DFT-PBEsol predicts that WNi3Cu2 [P4/mmm] has a resistivity ρ at 300 K of 13.4 μΩ·cm.
DFT (r2SCAN) gives Ni₄Mo [I4/m] a resistivity ρ at 300 K of 33.6 μΩ·cm. In the lab, Ni4Mo (I4/m) shows a resistivity of 48 μΩ cm (298 K).